DFT results

LDA predicts that Ga3InPSb3 (space group Amm2) (remark: doubtful: it includes the strain energy of another functional's geometry) has a ΔEf of -0.08 eV/atom. CHGNet 0.3.0 (machine-learned potential) predicts that Zn4S3Se (space group P-4m2) (external pressure of 4 GPa) has a lowest zone-centre optic mode frequency (negative when imaginary) of 57.48 1/cm. MACE-MPA-0 (machine-learned potential) gives Ac4N2O2BrCl (space group Cm) a ΔEf of -2.44 eV/atom. optB88-vdW gives intermetallic Rh3Cu6InSn2 (space group C2/m) ([010], [100] shear strain component = +4.5%) a computed electronic band gap of 0.00 eV. WC predicts that Au2AlBSe4 (space group I-4) has a computed minimum direct band gap of 0.213 eV. LDA gives In2PBi (space group I-42d) a cell volume per atom of 30.1 Å^3/atom. PBEsol predicts that chromium tungsten antimonide (Cr3WSb8) (space group P422) (-3.6% biaxial (110) strain at constant perpendicular cell length) has a DOS near EF (about ±0.4 eV) of 0.735 states/eV per atom, a spin polarisation near the Fermi level of 13.33 %, a maximum local spin moment of 1.877 μ_B, an energy difference ΔE with respect to the unstrained lattice of 39.62 meV atom⁻¹ and an average in-plane normal stress (+ tensile, − compressive) of -8.909 GPa. HSE06 predicts that LuCdAsS (space group R3m) (same cell size and shape as CdInAsS) has a lowest zone-centre optic mode frequency (negative when imaginary) of 23.23 1/cm. PET-OMAD-S (machine-learned potential) predicts that InTlTeS4 (space group I-4) has a cell volume per atom of 26.0 Å^3/atom. optB88-vdW predicts that hafnium nickel germanide (Hf4NiGe) (space group I422) has a ΔEf of -0.45 eV/atom. r2SCAN gives intermetallic MgGa (space group Cmmm) a cell volume per atom of 18.5 Å^3/atom. Experimentally, MgGa (I41/a) has a volume of 19.16 Å³/atom (diffraction). PBEsol predicts that hafnium zirconium silicide (HfZr7Si4) (space group Amm2) has a cell volume per atom of 18.8 Å^3/atom. r2SCAN+D3(BJ) predicts that ZnCaOS (space group P63mc) (+0.75% strain applied along the [11-20] axis) has a lowest zone-centre optic mode frequency (negative when imaginary) of 72.47 1/cm, a mean electronic dielectric constant ε∞ of 4.455 and an isotropically averaged refractive index n(λ → ∞) of 2.111. PBEsol gives Hg3Mg3Se5Te (space group P3m1) (same cell size and shape as Cd3Hg3Se5Te) a lowest zone-centre optic mode frequency (negative when imaginary) of 16.39 1/cm. vdW-DF-cx gives YKSTe (space group R3m) a ΔEf of -1.71 eV/atom. LDA gives BiSbS2Br2 (space group P-1) a CBM effective mass of 0.27 m₀.